DFT results

Q: What does PBE0@PBE give for monoclinic BiO4PSe4Ta2 (space group Cm)?
A: The calculated electronic band gap is 2.97 eV.

Task: estimate the DFT-PBE result for hexagonal BrGa2P (space group P-6m2).
Answer: calculated electronic band gap 0.92 eV

Q: What does DFT (r2SCAN) give for rock-salt HLi (-3% biaxial strain in the (111) plane, other dimensions held)?
A: The calculated electronic band gap is 3.59 eV.

Task: estimate the DFT (r2SCAN) result for Ba2AlTaO6 (space group P4/mmm) (+1.8% shear strain between [100] and [001]).
Answer: calculated electronic band gap 1.27 eV

Q: What does DFT (r2SCAN) give for orthorhombic AsNb2P3Ta2 (space group Pmm2)?
A: The calculated electronic band gap is 0.00 eV.

Task: estimate the hybrid DFT (HSE06) result for cubic AlN (space group F-43m).
Answer: calculated electronic band gap 4.57 eV
Experiment gives it a band gap of 5.34 eV (zincblende).

Q: What does PBEsol+D3 give for trigonal AlGa2N3 (space group P3m1) (at 12 GPa)?
A: The calculated electronic band gap is 2.80 eV.
Measurements on AlGa2N3 (alloy, P63mc) find a band gap of 4.09 eV (film, photoluminescence peak).

Task: estimate the DFT-PBEsol result for orthorhombic Cd2H6Hg (space group Immm).
Answer: calculated electronic band gap 0.00 eV

Task: estimate the SCAN result for monoclinic Mn3Sb4W (space group P2/m).
Answer: calculated electronic band gap 0.00 eV

Q: What does DFT (LDA) give for In2GaSb3 (space group Cc)?
A: The calculated electronic band gap is 0.00 eV.

Q: What does DFT (r2SCAN) give for Ti3Al (space group P63/mmc) (-0.75% biaxial strain in the (0001) plane)?
A: The calculated electronic band gap is 0.00 eV.
In experiments on unstrained Ti3Al (P63/mmc), the band gap is 0 eV (metallic, no gap).

Q: What does DFT-PBEsol give for monoclinic LiS2Sb (space group C2/c) (+1% biaxial strain in the (100) plane, other dimensions held)?
A: The calculated electronic band gap is 0.00 eV.

Q: What does LAK give for tetragonal CuORb (space group I4/mmm)?
A: The calculated electronic band gap is 1.68 eV.

Task: estimate the DFT-PBE result for monoclinic Ge6Si5Sn (space group Cm) (+2.4% uniaxial strain along [100], other dimensions held).
Answer: calculated electronic band gap 0.15 eV

Task: estimate the HSE06@PBE result for monoclinic ordered Si0.5Ge2.5N4 (space group Pm) (+0.5% biaxial strain in the (001) plane).
Answer: calculated electronic band gap 4.07 eV

Q: What does DFT (LDA) give for hexagonal N3NbTa2 (space group P-6) (+2% biaxial strain in the (10-10) plane)?
A: The calculated electronic band gap is 0.00 eV.

Q: What does DFT-PBEsol give for Pb2BiTaO6 (space group P4/mmm)?
A: The calculated electronic band gap is 0.00 eV.

Q: What does DFT-PBEsol give for Fe2CoNi (space group P4/mmm) (+1% uniaxial strain along [001])?
A: The calculated electronic band gap is 0.00 eV.

Q: What does DFT-PBEsol give for Cr3Si-type Nb3Sb (+2% biaxial strain in the (111) plane, other dimensions held)?
A: The calculated electronic band gap is 0.00 eV.
Experimentally, unstrained Nb3Sb (A15, Pm-3n) has a band gap of 0 eV (a metal, no gap).

Q: What does DFT-PBE give for monoclinic FeKTe2 (space group C2/c) (+1.5% biaxial strain in the (010) plane)?
A: The calculated electronic band gap is 0.30 eV.

Task: estimate the WC result for orthorhombic GaIn3PSb3 (space group Pmm2).
Answer: calculated electronic band gap 0.00 eV

Q: What does PBE0@PBE give for YLuAl2O6 (space group P-3m1) (+1% biaxial strain in the (10-10) plane)?
A: The calculated electronic band gap is 6.11 eV.

Task: estimate the DFT-PBEsol result for K2ClBr (space group P4/mmm).
Answer: calculated electronic band gap 3.88 eV

Task: estimate the hybrid DFT (HSE06) result for trigonal Bi2GeSb2Te7 (space group P3m1) (remark: doubtful: the step to a band edge, which was taken from another method's bands, may not hold here).
Answer: calculated electronic band gap 0.52 eV